Relaxed structures from a DFT study of Si on S's site in PbS (Fm-3m)

They can include metastable forms and reference structures, such as a clean host or a free molecule. Learned potentials proposed many of the starting structures, and made any amorphous part.

A periodic cell (Pb27S26Si), relaxed in DD-RSH-CAM:
54
Lattice="8.9129 0 -8.9129 0 8.9129 -8.9129 8.9129 8.9129 0" pbc="T T T"
Pb 11.951 11.895 -17.76
S 8.892 8.923 -14.86
Pb 11.888 8.962 -14.855
Si 11.886 11.884 -14.856
Pb 11.879 14.805 -14.861
Pb 14.834 17.801 -14.855
Pb 8.98 11.895 -14.786
S 14.886 14.847 -14.848
S 8.991 11.886 -11.956
Pb 11.82 11.873 -11.954
Pb 8.892 2.971 -11.862
S 8.924 5.941 -11.891
S 5.956 8.924 -11.875
Pb 8.918 8.878 -11.905
S 11.896 8.947 -11.872
Pb 14.85 8.925 -11.891
Pb 14.851 14.845 -11.891
S 11.895 14.852 -11.859
S 14.926 11.884 -11.82
S 8.849 2.972 -8.977
Pb 8.918 0.009 -8.912
Pb 5.966 2.971 -8.938
S 5.939 5.938 -8.905
Pb 8.919 5.93 -8.912
S 11.879 5.909 -8.923
Pb 2.968 5.963 -8.896
Pb 14.85 5.976 -8.898
S 2.968 8.918 -8.935
Pb 5.924 8.878 -8.913
S 8.909 8.92 -8.92
Pb 11.87 8.893 -8.897
S 14.852 8.916 -8.905
Pb 8.925 11.88 -8.906
S 11.817 11.871 -8.872
S 8.908 14.844 -8.921
S 5.871 11.884 -8.841
Pb 8.933 8.892 -5.959
Pb 5.877 11.871 -6.015
S 8.952 11.874 -6.007
Pb 2.972 2.97 -5.944
S 5.91 2.984 -5.877
S 2.985 5.845 -5.934
S 8.906 5.907 -5.949
Pb 0.021 5.966 -5.948
Pb 5.921 5.961 -5.931
S 5.958 8.95 -5.934
S 11.879 9.011 -5.949
S 3.045 2.985 -3.012
Pb 5.934 2.974 -2.981
S 5.955 5.936 -2.963
Pb 2.986 5.961 -2.995
Pb 8.932 5.977 -2.977
S 8.924 8.919 -2.977
Pb 11.888 8.891 -2.995

A periodic cell (Pb27S26Si, charge -1, net moment 1 μB), relaxed in DD-RSH-CAM:
54
Lattice="8.9129 0 -8.9129 0 8.9129 -8.9129 8.9129 8.9129 0" pbc="T T T"
Pb 11.912 11.889 -17.747
S 8.899 8.909 -14.852
Pb 11.884 9.002 -14.869
Si 11.891 11.887 -14.86
Pb 14.753 11.875 -14.912
Pb 11.877 14.767 -14.876
S 14.895 14.867 -14.862
Pb 9.008 11.89 -14.837
Pb 11.84 11.877 -11.999
S 8.916 5.953 -11.876
S 5.955 8.911 -11.885
Pb 8.917 8.9 -11.915
S 11.893 8.916 -11.863
S 8.945 11.892 -11.905
Pb 14.84 14.843 -11.913
S 11.89 14.872 -11.86
S 14.911 11.883 -11.845
S 8.887 2.974 -8.951
Pb 2.966 5.938 -8.903
S 5.962 5.947 -8.923
Pb 8.921 5.931 -8.921
S 11.899 5.942 -8.935
Pb 14.84 5.951 -8.916
S 2.987 8.905 -8.938
Pb 5.923 8.901 -8.923
S 8.925 8.912 -8.912
Pb 11.876 8.917 -8.903
S 14.875 8.91 -8.921
S 5.934 11.885 -8.894
Pb 8.928 11.883 -8.908
S 11.864 11.88 -8.878
Pb 14.852 11.882 -8.932
S 8.922 14.86 -8.914
Pb 0.022 5.938 -5.957
Pb 5.909 5.934 -5.954
Pb 8.938 8.918 -5.961
Pb 14.825 8.915 -5.959
S 8.956 11.882 -5.973
Pb 11.884 11.884 -5.955
S 5.926 2.978 -5.911
S 2.988 5.879 -5.939
S 8.906 5.942 -5.939
S 5.976 8.917 -5.947
S 11.894 8.983 -5.944
S 3.016 2.982 -3.005
Pb 5.914 2.971 -3.008
Pb 2.971 5.934 -3.015
S 5.953 5.946 -2.971
Pb 8.921 5.952 -2.997
Pb 5.927 8.921 -2.997
S 8.918 8.918 -2.963
Pb 11.879 8.918 -3.013
Pb 8.907 11.883 -2.982
Pb 0.006 0.012 -0.006

A periodic cell (Pb27S26Si, charge -2), relaxed in DD-RSH-CAM:
54
Lattice="8.9129 0 -8.9129 0 8.9129 -8.9129 8.9129 8.9129 0" pbc="T T T"
Pb 8.935 8.93 -17.806
Pb 11.9 11.887 -17.704
Pb 11.885 9.026 -14.855
Si 11.888 11.884 -14.855
Pb 14.73 11.88 -14.876
Pb 11.879 14.741 -14.863
S 14.885 14.867 -14.874
S 8.894 8.903 -14.833
Pb 9.04 11.886 -14.841
Pb 11.866 11.88 -12.011
S 8.889 5.96 -11.854
S 5.936 8.897 -11.895
Pb 8.924 8.932 -11.899
S 11.871 8.899 -11.854
Pb 14.831 8.924 -11.908
S 8.886 11.889 -11.852
S 14.862 11.88 -11.882
Pb 8.92 14.833 -11.901
Pb 14.832 14.837 -11.912
S 11.868 14.869 -11.859
S 8.915 2.975 -8.913
Pb 2.976 5.924 -8.89
Pb 8.934 5.93 -8.898
S 5.975 5.955 -8.941
S 11.907 5.956 -8.939
S 2.996 8.901 -8.935
Pb 5.932 8.932 -8.905
S 8.932 8.903 -8.897
Pb 11.893 8.933 -8.888
S 14.889 8.901 -8.938
S 5.978 11.885 -8.944
Pb 8.944 11.886 -8.885
S 11.893 11.884 -8.886
Pb 14.85 11.882 -8.91
Pb 5.928 14.834 -8.907
S 8.93 14.871 -8.898
Pb 5.91 5.917 -5.953
S 5.975 8.898 -5.959
Pb 14.828 8.931 -5.951
Pb 2.973 2.971 -5.943
S 5.919 2.97 -5.945
Pb 0.026 5.923 -5.94
S 2.977 5.904 -5.94
S 8.892 5.958 -5.922
Pb 8.944 8.935 -5.938
S 11.89 8.952 -5.94
S 8.944 11.887 -5.936
S 2.972 2.973 -2.997
Pb 5.91 2.968 -3.005
Pb 2.963 5.919 -3.004
S 5.933 5.952 -2.984
Pb 11.879 8.932 -3.002
Pb 8.918 11.884 -2.979
S 8.891 8.906 -2.941

A periodic cell (Pb27S26Si, charge +2, net moment 2 μB), relaxed in DD-RSH-CAM:
54
Lattice="8.9129 0 -8.9129 0 8.9129 -8.9129 8.9129 8.9129 0" pbc="T T T"
Pb 8.958 5.997 -14.85
S 8.891 8.915 -14.868
Pb 8.87 11.835 -14.854
Si 12.651 12.651 -14.899
S 14.256 14.177 -14.88
Pb 5.987 8.884 -14.839
S 8.921 5.954 -11.886
S 5.955 8.878 -11.898
Pb 8.933 8.91 -11.858
S 11.906 8.989 -11.914
S 14.924 11.819 -11.885
S 8.973 11.898 -11.909
Pb 11.947 11.948 -11.903
Pb 14.822 14.807 -11.852
S 11.866 14.945 -11.905
Pb 8.97 2.98 -11.811
Pb 11.866 6.012 -11.827
Pb 2.986 8.961 -11.809
Pb 5.995 11.835 -11.799
Pb 8.892 14.865 -11.809
S 5.897 5.89 -8.973
Pb 8.865 5.949 -8.967
Pb 5.949 8.863 -8.957
Pb 11.89 8.973 -8.973
Pb 14.881 11.824 -8.957
Pb 8.941 11.886 -8.987
S 11.881 11.956 -8.956
Pb 11.839 14.911 -8.963
S 8.902 2.969 -8.923
Pb 11.932 3.037 -8.903
S 11.844 6.023 -8.924
S 8.882 8.909 -8.913
S 14.82 8.87 -8.907
S 2.942 8.974 -8.91
S 5.937 11.83 -8.913
Pb 5.894 14.78 -8.927
S 8.881 14.847 -8.919
S 6.125 2.726 -5.956
S 11.863 9.098 -5.961
S 9.078 11.888 -5.973
Pb 2.98 2.999 -5.908
Pb 5.918 5.877 -5.932
S 8.696 5.938 -5.938
S 2.761 6.169 -5.947
Pb 11.496 6.304 -5.942
S 5.882 8.631 -5.946
Pb 2.986 8.916 -5.933
Pb 8.92 8.912 -5.938
Pb 6.289 11.457 -5.842
S 3.033 3.049 -2.973
S 8.929 8.931 -3
S 5.933 5.884 -2.938
Pb 5.965 8.836 -2.882
Pb 0.007 0.008 -0.007

A periodic cell (Pb27S26Si, charge +2), relaxed in DD-RSH-CAM with forces of up to 0.10 eV/Å left:
54
Lattice="8.9129 0 -8.9129 0 8.9129 -8.9129 8.9129 8.9129 0" pbc="T T T"
Pb 8.971 6.013 -14.85
S 8.892 8.919 -14.882
Pb 8.894 11.846 -14.87
Si 12.508 12.617 -14.886
S 14.137 14.062 -14.868
Pb 5.985 8.87 -14.824
Pb 11.933 8.993 -14.847
Pb 8.924 2.976 -11.857
S 8.909 5.948 -11.884
S 5.955 8.872 -11.885
Pb 8.937 8.899 -11.869
S 11.895 9.03 -11.9
S 14.903 11.809 -11.855
S 8.987 11.895 -11.904
Pb 11.888 11.918 -11.867
S 11.855 14.937 -11.878
Pb 11.85 6.051 -11.812
Pb 2.992 8.935 -11.841
Pb 6.027 11.813 -11.805
Pb 14.817 14.798 -11.833
Pb 8.891 14.876 -11.816
S 11.92 11.986 -9.099
S 8.958 2.962 -8.975
S 5.909 5.871 -9.001
Pb 8.896 5.946 -8.951
Pb 3.038 11.89 -8.95
Pb 11.834 14.936 -8.951
S 11.859 6.015 -8.927
Pb 0.021 8.916 -8.908
Pb 5.981 8.856 -8.942
S 8.892 8.903 -8.929
Pb 11.912 8.95 -8.929
S 14.833 8.862 -8.92
S 2.947 9.016 -8.945
S 5.952 11.818 -8.934
Pb 14.909 11.802 -8.941
Pb 8.922 11.88 -8.942
Pb 5.902 14.785 -8.935
S 8.899 14.84 -8.946
S 11.913 9.282 -5.97
S 9.171 11.912 -6.006
S 6.168 2.674 -5.943
Pb 2.991 3.06 -5.899
Pb 5.885 5.855 -5.93
S 8.637 5.893 -5.947
S 2.741 6.25 -5.938
Pb 11.445 6.271 -5.907
S 5.862 8.581 -5.944
Pb 8.998 8.955 -5.946
Pb 6.231 11.441 -5.835
S 8.925 8.935 -3.022
S 3.019 3.07 -2.859
S 5.913 5.862 -2.878
Pb 5.967 8.845 -2.884
